{"compound": "In2SrBa2", "space_group": "P-3m1", "method": "DFT-r2SCAN", "density of states N(E) averaged over approximately EF ± 0.2 eV [states/eV per atom]": 0.643, "direction-averaged Drude plasma frequency [eV]": 1.881, "bare in-plane plasma frequency ωp,ab [eV]": 1.964, "Drude plasma energy ħω_p along the c axis [eV]": 1.702, "⟨ρλ⟩ (orientational average) [10⁻¹⁶ Ω m²]": 52.17, "basal-plane resistivity scaling figure of merit (ρ0λ) [10⁻¹⁶ Ω m²]": 47.29}
{"compound": "hcp In", "experiment": "In (I4/mmm): plasma energy = 10.9 eV (unrestricted Drude plus two-Lorentz fit)", "method": "vdW-DF-cx", "density of states N(E) averaged over approximately EF ± 0.2 eV [states/eV per atom]": 0.474, "Fermi velocity averaged over the Fermi surface [10⁵ m/s]": 13.05, "direction-averaged Drude plasma frequency [eV]": 9.659, "bare in-plane plasma frequency ωp,ab [eV]": 9.285, "Drude plasma energy ħω_p along the c axis [eV]": 10.37, "⟨ρλ⟩ (orientational average) [10⁻¹⁶ Ω m²]": 7.813}
{"compound": "AlCuPt2", "space_group": "Pmmm", "method": "GAM", "density of states N(E) averaged over approximately EF ± 0.2 eV [states/eV per atom]": 0.239, "energy per atom referenced to the I4/mmm structure [meV/atom]": 22.72}
{"compound": "CuGeSbTe", "space_group": "R3m", "method": "WC", "density of states N(E) averaged over approximately EF ± 0.2 eV [states/eV per atom]": 0.218, "Fermi velocity averaged over the Fermi surface [10⁵ m/s]": 5.052}
{"compound": "TaTi2Ge3", "space_group": "P2/m", "method": "DFT-HSE06", "density of states N(E) averaged over approximately EF ± 0.2 eV [states/eV per atom]": 0.573}
{"compound": "Zr4PdAu", "space_group": "P4/mmm", "method": "DFT-r2SCAN", "density of states N(E) averaged over approximately EF ± 0.2 eV [states/eV per atom]": 0.533, "direction-averaged Drude plasma frequency [eV]": 3.749, "bare in-plane plasma frequency ωp,ab [eV]": 4.056, "Drude plasma energy ħω_p along the c axis [eV]": 3.045, "⟨ρλ⟩ (orientational average) [10⁻¹⁶ Ω m²]": 17.87, "basal-plane resistivity scaling figure of merit (ρ0λ) [10⁻¹⁶ Ω m²]": 14.68}
{"compound": "L12 Pt3Mn", "experiment": "ordered moment = 3.6 μB (for Mn, 77 K, neutron diffraction with magnetization)", "method": "DFT-HSE06", "density of states N(E) averaged over approximately EF ± 0.2 eV [states/eV per atom]": 0.455, "spin polarisation of the electronic states near the Fermi level [%]": 13.01, "largest on-site spin moment [Bohr magnetons]": 4.351}
{"compound": "Mo3Au2", "space_group": "I4/mmm", "method": "DFT-PBEsol", "density of states N(E) averaged over approximately EF ± 0.2 eV [states/eV per atom]": 0.827}